Simulation summary

Formula & Symmetry & Case & Theory & Volume [Å³ per atom] & experiment \\
\hline
tetragonal BaScSiF & No. 129 & (100)-plane biaxial strain: +1.5% & MACE-MPA-0 (machine-learned potential) & 26 & - \\
L12 PtNi₃ & - & - & PBEsol & 12 & - \\
tetragonal CsRb₃Ca₄As₂Sb₂ & No. 107 & - & vdW-DF2 & 41 & - \\
orthorhombic SnO & No. 29 & - & LDA & 17 & SnO (P4/nmm): volume = 18.13 Å³/atom (296 K, diffraction) \\
double perovskite Sr2AlTaO6 & Fm-3m & -1.2% uniaxial strain along [001] & PBEsol & 12 & - \\
trigonal SrRu₂O₆ & No. 162 & - & SevenNet-l3i5 (machine-learned potential) & 14 & - \\
tetragonal Fe₃Co₄Ga & No. 123 & - & HSE06 & 12 & - \\
Ga3AlSb2As2 & Pm & - & PET-OMat-S (machine-learned potential) & 27 & - \\
monoclinic ScYAl₂N₄ & No. 10 & - & MACE-MPA-0+D3(BJ) (machine-learned potential) & 10 & - \\
orthorhombic VIr & - & [100] axis strained uniaxially by -1% & HSEsol & 13 & unstrained VIr (Cmmm): volume = 13.67 Å³/atom (diffraction) \\
tetragonal WZnAl₂ & No. 119 & - & optPBE-vdW & 15 & - \\
rhombohedral GaAl₄As₅ & No. 160 & - & r2SCAN & 23 & - \\
trigonal GaAl₇As₈ & No. 156 & - & PBEsol & 23 & - \\
cubic Cu₃N & - & (110)-plane biaxial strain: +0.8% & r2SCAN & 14 & unstrained Cu3N (Pm-3m): volume = 13.87 Å³/atom (diffraction) \\
cubic KTaO₃ & No. 221 & [111] axis strained uniaxially by +2% & LDA & 12 & unstrained KTaO3 (Pm-3m): volume = 12.69 Å³/atom (298 K, diffraction) \\
tetragonal Ra₄SrO₅ & No. 87 & - & r2SCAN & 22 & - \\
β-Ge₃N₄ & No. 176 & at p = 15 GPa & r2SCAN+D3(BJ)-ATM & 11 & - \\
zinc blende BP & No. 216 & [110] axis strained uniaxially by -1% & PBE0 & 11 & unstrained BP (F-43m): volume = 11.68 Å³/atom (diffraction) \\
hexagonal Ru₅Ni & No. 187 & [1-100] axis strained uniaxially by +1.2% & PET-OMat-S (machine-learned potential) & 13 & - \\
HgI2Br & P1 & - & PET-MAD-S 1.6+D3(BJ) (machine-learned potential) & 38 & - \\
rhombohedral Y₂PtTe & No. 160 & - & OFR2 & 27 & - \\
hexagonal Pd₂Ge & - & - & HSE06 & 15 & - \\
Al3P2As & P3m1 & - & LDA & 21 & - \\
La3Cd2 & I4/mmm & - & PBEsol & 29 & - \\